Computed values

* cubic cadmium(II) oxide (Fm-3m), at 8 GPa: PET-OMAD-S (machine-learned potential) longitudinal wave speed cL in a polycrystal 5.412 km/s, vt (polycrystal) 2.526 km/s, Debye temperature (elastic) 366.7 K; vs experiment: CdO (cubic, Fm-3m) at ambient pressure: Debye temperature = 415 K
* cubic platinum (Fm-3m): LDA DOS near EF (about ±0.2 eV) 1.739 states/eV per atom, average vF 4.402 10⁵ m/s, orientationally averaged unscreened plasma frequency 9.055 eV, directionally averaged resistivity–mean free path product 3.395 10⁻¹⁶ Ω m²; vs experiment: plasma energy = 5.15 eV (fcc, optical)
* rhombohedral elemental antimony, +1% biaxial strain in the (0001) plane: r²SCAN orientationally averaged unscreened plasma frequency 2.516 eV, bare in-plane plasma frequency ωp,ab 2.836 eV, unscreened plasma frequency along c 1.703 eV, directionally averaged resistivity–mean free path product 75.87 10⁻¹⁶ Ω m², (ρλ)_ab 62.47 10⁻¹⁶ Ω m², out-of-plane (c-axis) ρλ product 132.8 10⁻¹⁶ Ω m²
* zinc-blende boron monophosphide: PBE+D3 atomic volume 11.6 Å3/atom; vs experiment: volume = 11.77 Å³/atom (diffraction)
* rock-salt calcium monoselenide (Fm-3m): LDA me* 0.36 m₀
* RbYTe2 (R-3m): LDA C13 22.63 GPa, C33 56.17 GPa, C44 23.85 GPa, Poisson's ratio νH in the Hill approximation 0.256, longitudinal wave speed cL in a polycrystal 3.406 km/s, vt (polycrystal) 1.951 km/s
* hexagonal LiBaAs (P-6m2), at 1.5 GPa: WC hole effective mass (harmonic mean over directions) 0.123 m₀
* B3 aluminium phosphide: PBEsol atomic volume 20.4 Å3/atom
* hexagonal LaYRu6B4 (P6/mmm): PBEsol density 9.276 g/cm^3, nearest-neighbor distance averaged over all atoms 2.313 angstrom, a 5.500 angstrom, unit-cell parameter c 5.996 angstrom, average nearest-neighbor distance around Y (CN = 20) 3.126 angstrom, average nearest-neighbor distance around La (CN = 20) 3.137 angstrom
* cubic Y2ZnCu (Fm-3m): PBE atomic volume 21.9 Å3/atom
* tetragonal SrAg2Ge2 (I4/mmm), on the lattice of SrAg2Si2: rev-vdW-DF2 theoretical energy gap 0.00 eV
* rock-salt scandium mononitride (Fm-3m): PBEsol Poisson's ratio νH in the Hill approximation 0.191, longitudinal wave speed cL in a polycrystal 9.953 km/s, vt (polycrystal) 6.149 km/s, Debye temperature (elastic) 903.0 K; vs experiment: Debye temperature = 721 K